SrLaAgIn [F-43m, no. 216] was studied in WC, where its atomic volume equals 29.0 Å³ per atom. Ba2PdSe [R-3m] was studied in r²SCAN, where its atomic volume equals 35.7 Å³ per atom. Ba4SnGeSeS7 [P1] was studied in HISS, where its atomic volume equals 29.4 Å³ per atom. WAu4 [R-3m, no. 166] was studied in r²SCAN, where its atomic volume equals 17.1 Å³ per atom. ZnSnSb2 [I-42d, no. 122] (+0.75% biaxial strain in the (110) plane) was studied in optB88-vdW, where its atomic volume equals 32.9 Å³ per atom. As measured, unstrained TaV2 (Fd-3m) has a volume of 15.29 Å³/atom (diffraction). C15 TaV2 [Fd-3m] (-3% uniaxial strain along [110]) was studied in HISS, where its atomic volume equals 14.6 Å³ per atom. MgIr2Sn2 [P-3m1, no. 164] was studied in r²SCAN, where its atomic volume equals 18.8 Å³ per atom. As measured, NiFe (P4/mmm) has a volume of 11.49 Å³/atom (diffraction). Within HSE06, tetrataenite (NiFe) (remark: doubtful: it relaxed to a cell whose proportions differ from the given one's by over 8%) is found to have an atomic volume of 11.9 Å³ per atom. Experiment gives KN3 (I4/mcm) a volume of 16.62 Å³/atom (diffraction). KN3 [R-3m] was studied in AM05, where its atomic volume equals 21.3 Å³ per atom. Within PBEsol, BeMn3Se4 [Cm, no. 8] is found to have an atomic volume of 21.2 Å³ per atom. Within AM05, ScSeF [P63/mmc, no. 194] is found to have an atomic volume of 15.6 Å³ per atom. Within r²SCAN, SnPb3STe3 [Pmm2, no. 25] is found to have an atomic volume of 32.9 Å³ per atom. Within PET-MAD-S 1.6+D3(BJ) (machine-learned potential), CsSnTlCl6 [P312, no. 149] is found to have an atomic volume of 36.6 Å³ per atom. Within PBEsol, Hf2SiO [P63/mmc, no. 194] (+1.5% biaxial strain in the (0001) plane) is found to have an atomic volume of 14.5 Å³ per atom. RbAsTe2 [R3m, no. 160] was studied in PBEsol, where its atomic volume equals 32.8 Å³ per atom. Within SevenNet-l3i5 (machine-learned potential), antiperovskite Lu3AlC is found to have an atomic volume of 21.4 Å³ per atom. BeZnGe2As4 [I-4, no. 82] (-1% uniaxial strain along [110]) was studied in HSE06, where its atomic volume equals 21.1 Å³ per atom. Nb5Fe [P4/mmm] (+1.6% biaxial strain in the (001) plane) was studied in r2SCAN+rVV10, where its atomic volume equals 17.1 Å³ per atom. Within PBEsol, Zn3SSeTe [Imm2] is found to have an atomic volume of 23.0 Å³ per atom. Within MS1, NaAu3SnTe4 [P-43m, no. 215] is found to have an atomic volume of 31.4 Å³ per atom. Au2CdSnS3Se [Cm] was studied in HSE06, where its atomic volume equals 25.8 Å³ per atom. Within HSE06, La3Bi2S [Immm, no. 71] is found to have an atomic volume of 32.7 Å³ per atom. LiYSeTe [P3m1] was studied in PET-MAD-S 1.6 (machine-learned potential), where its atomic volume equals 28.4 Å³ per atom. Al5As2Sb3 [R-3m, no. 166] was studied in PBEsol, where its atomic volume equals 21.0 Å³ per atom.